First-principles data

When cubic BeHg3S4 (P-43m) ((001) in-plane biaxial strain of +1.2%) is calculated with PET-OMat-S (machine-learned potential), the average volume per atom is 23.3 A^3/atom.
When Ta3Ni4 (I4/mmm) (+2% uniaxial strain along [100]) is calculated with EAM (force field), the average volume per atom is 13.5 A^3/atom.
When trigonal Mo3Co2NiSi3 (P3m1) (uniaxial strain ε = +2% along [1-100]) is calculated with r²SCAN+rVV10, the average volume per atom is 14.1 A^3/atom.
We ran PET-OMat-S+D3(BJ) (machine-learned potential) on monoclinic C2H10N2OS3W (P21/c) (remark: doubtful: it relaxed to a cell whose proportions differ from the given one's by over 8%) and found that its average volume per atom is 11.2 A^3/atom. In the lab, C2H10N2OS3W (P21/c) shows a volume of 11.75 Å³/atom (293 K, diffraction).
When monoclinic Ti8Co4SnSb3 (Cm) is calculated with PET-OMat-S (machine-learned potential), the average volume per atom is 17.2 A^3/atom.
When orthorhombic Ni3Al (trinickel aluminide) (Cmmm) is calculated with BEEF-vdW, the average volume per atom is 11.5 A^3/atom.
When MnZn (P4/mmm) is calculated with r2SCAN (remark: doubtful), the average volume per atom is 14.4 A^3/atom. Measurements on MnZn (Pm-3m) find a volume of 14.47 Å³/atom (diffraction).
We ran r2SCAN on orthorhombic NbN (niobium nitride) (Cmcm) and found that its average volume per atom is 10.8 A^3/atom. Experimentally, NbN (Fm-3m) has a volume of 10.47 Å³/atom (diffraction).
We ran r2SCAN on rhombohedral Nb2RhCo3 (R-3m) and found that its average volume per atom is 13.2 A^3/atom.
When rhombohedral Hf3CrN4 (R-3m) is calculated with r2SCAN, the average volume per atom is 10.8 A^3/atom.
We ran PBEsol on monoclinic Mg2N2S (C2/m) and found that its average volume per atom is 13.4 A^3/atom.
When hexagonal Fe5Si (P-62m) ((0001) in-plane biaxial strain of +1%) is calculated with OFR2, the average volume per atom is 10.4 A^3/atom.
We ran HSE06+D3 on orthorhombic CH4N2Se (Pmc21) (2 GPa) and found that its average volume per atom is 10.4 A^3/atom.
We ran rVV10 on ZrSnPt3Se10 (P3m1) (+0.8% biaxial strain in the (0001) plane) and found that its average volume per atom is 23.8 A^3/atom.
We ran r2SCAN on monoclinic Pb4Sn2Te3Se3 (C2/m) and found that its average volume per atom is 31.3 A^3/atom.
When PtBi2 (C2/m) is calculated with PBEsol, the average volume per atom is 25.2 A^3/atom. As measured, PtBi2 (Pa-3) has a volume of 25.09 Å³/atom (diffraction).
When cubic Hf4Ta4Ti7Mn (P-43m) is calculated with SevenNet-l3i5 (machine-learned potential), the average volume per atom is 18.3 A^3/atom.
We ran r²SCAN+D3(BJ) on VClBr3 (Pmn21) (at 1 GPa) and found that its average volume per atom is 29.4 A^3/atom.
We ran PBEsol on orthorhombic Rb6O2ClBr (Cmmm) and found that its average volume per atom is 31.3 A^3/atom.
When tetragonal Hf4NbC5 (I4/m) is calculated with r2SCAN, the average volume per atom is 12.2 A^3/atom.
When orthorhombic Ga2AlP3 (F222) is calculated with PET-OMat-S (machine-learned potential), the average volume per atom is 16.6 A^3/atom.
We ran N12 on trigonal LaLiCu2Ni2 (P-3m1) ((10-10) in-plane biaxial strain of +1%) and found that its average volume per atom is 15.5 A^3/atom.
We ran r2SCAN on cubic Sc2RuPd (Fm-3m) and found that its average volume per atom is 17.0 A^3/atom.
When NiMo2Si2 (C2/m) is calculated with PBEsol, the average volume per atom is 13.1 A^3/atom.
We ran HSE12s+SOC on RbLiPb2S3 (Cm) and found that its average volume per atom is 32.3 A^3/atom.
When A15 Mo3Pt (Pm-3n) (-1% biaxial strain in the (001) plane) is calculated with MS1, the average volume per atom is 15.1 A^3/atom. Experimentally, unstrained Mo3Pt (Pm-3n) has a volume of 15.50 Å³/atom (diffraction).
When rhombohedral SiSb2Te4 (R-3m) (R-3m-type order, 40% pairs of dissimilar atoms) is calculated with rev-vdW-DF2, the average volume per atom is 30.3 A^3/atom.
We ran r2SCAN on hexagonal Ba2PtCuSb2 (P-6m2) ((0001) in-plane biaxial strain of +3%) and found that its average volume per atom is 30.8 A^3/atom.
When rhombohedral BaCaSeTe (R3m) is calculated with r2SCAN, the average volume per atom is 34.5 A^3/atom.
We ran r²SCAN50+SOC on monoclinic KLiCdSe2 (C2/m) and found that its average volume per atom is 27.6 A^3/atom.
We ran PBEsol on tetragonal CrFe5Zn2 (I4/mmm) (remark: doubtful) and found that its average volume per atom is 11.1 A^3/atom.
When trigonal Zr3S2Se2Te2 (P3m1) is calculated with vdW-DF, the average volume per atom is 29.3 A^3/atom.